Calculated properties

HSE06 run on Ag2GeTe3 (No. 36), biaxially strained by -1.5% in the (100) plane finished: calculated minimum vertical band gap = 0.766 eV, strain-induced change in total energy = 2.992 meV/atom, average in-plane stress (σ_xx + σ_yy)/2 (tensile > 0) = -0.977 GPa
MVS run on GaS (Pnnm), started as P21/c finished: calculated minimum vertical band gap = 3.188 eV; vs experiment: GaS (P63/mmc): smallest direct gap 2.8 eV (298 K, approximate one-photon absorption edge)
SCAN0 run on Rb3SbO4 (No. 44), same cell size and shape as Cs3SbO4 finished: calculated minimum vertical band gap = 4.888 eV
HISS run on HfFeCd4 (F-43m), on the lattice of HfFeZn4 (remark: doubtful: the gap is so narrow that the bands may be crossed or inverted) finished: calculated minimum vertical band gap = 0.190 eV
HSE06 run on weberite-type La3TaO7 (Cmcm) finished: calculated minimum vertical band gap = 5.054 eV; vs experiment: band gap 4.6 eV (orthorhombic weberite)
HSE06 run on Ag4Tl4S6TeSe (No. 1) finished: calculated minimum vertical band gap = 0.272 eV
rMS-RPBEl run on CB4Cl6O (No. 160), +3% [0001]/[11-20] shear strain finished: calculated minimum vertical band gap = 4.560 eV
mBJ run on strontium aluminum niobium oxide Sr2AlNbO6 (No. 123) finished: calculated minimum vertical band gap = 2.040 eV
r²SCANh run on gallium aluminum sulfide GaAl2S3 (No. 12) finished: calculated minimum vertical band gap = 3.090 eV
r2SCAN run on HfP2O6F2 (No. 164) finished: calculated minimum vertical band gap = 5.520 eV
r²SCAN+D3(BJ) run on Ga8P4As3Sb (No. 156) (remark: doubtful: the gap is so narrow that the bands may be crossed or inverted) finished: calculated minimum vertical band gap = 0.096 eV
AM05 run on Li2KICl2 (No. 121), same cell size and shape as Li2TlICl2 finished: calculated minimum vertical band gap = 4.541 eV
HSE06 run on Ga6N2P3As (No. 8) finished: calculated minimum vertical band gap = 0.373 eV
M08-SO run on Ag2HgSiS3Te (No. 8) finished: calculated minimum vertical band gap = 3.248 eV
PBEsol+D3 run on wurtzite GeC (No. 186) finished: calculated minimum vertical band gap = 2.981 eV
DSH run on C4S6 (No. 14), at p = 1.5 GPa finished: calculated minimum vertical band gap = 2.498 eV
HSE06 run on indium oxide In2O3 (No. 36), (001) in-plane biaxial strain of +3%, no out-of-plane cell relaxation finished: calculated minimum vertical band gap = 2.417 eV, strain-induced change in total energy = 14.80 meV/atom, average in-plane stress (σ_xx + σ_yy)/2 (tensile > 0) = 4.034 GPa; vs experiment: unstrained In2O3 (cubic bixbyite, Ia-3): band gap 2.9 eV
LDA run on C10H12N2O8Te2 (P-1) finished: calculated minimum vertical band gap = 2.256 eV
GW (G0W0 from PBEsol) run on Ti3Si2GeN8 (Cm), at 10 GPa finished: calculated minimum vertical band gap = 2.124 eV
HISS run on CS2 (No. 136), at p = 4 GPa finished: calculated minimum vertical band gap = 3.578 eV
HSE06 run on Pb4Cd2Te5Se (C2/m), -1% biaxial strain in the (001) plane finished: calculated minimum vertical band gap = 0.745 eV, strain-induced change in total energy = 1.275 meV/atom, average in-plane stress (σ_xx + σ_yy)/2 (tensile > 0) = -0.651 GPa
HSE06 run on barium lanthanum tantalum oxide Ba2LaTaO6 (No. 148), +1.5% uniaxial deformation along [1-100] finished: calculated minimum vertical band gap = 5.197 eV, strain-induced change in total energy = 0.344 meV/atom, stress along the uniaxial loading direction (positive for tension) = 1.707 GPa
PBEsol run on BaMgNH (No. 186) finished: calculated minimum vertical band gap = 2.053 eV
r²SCAN+rVV10 run on LaF2I (No. 166) finished: calculated minimum vertical band gap = 3.523 eV
DD-r²SCANH run on lithium tantalum oxide LiTaO2 (No. 160) finished: calculated minimum vertical band gap = 2.907 eV
HSEsol run on C8H10 (Pbca) finished: calculated minimum vertical band gap = 6.988 eV
HSE06 run on molybdenum sulfide MoS3 (No. 62), (001) in-plane biaxial strain of +2.4%, no out-of-plane cell relaxation finished: calculated minimum vertical band gap = 1.980 eV
PBEsol+SOC run on scandium molybdenum oxide Sc2MoO6 (No. 121) finished: calculated minimum vertical band gap = 3.265 eV
LDA run on CClN (Imm2) finished: calculated minimum vertical band gap = 4.866 eV
WC run on Sn3S4Se2, 2D slab finished: calculated minimum vertical band gap = 0.967 eV
HSE06 run on sodium hafnium fluoride Na2HfF6 (No. 162) finished: calculated minimum vertical band gap = 9.724 eV
HISS run on C4H6N2S2Pb (No. 59) finished: calculated minimum vertical band gap = 4.750 eV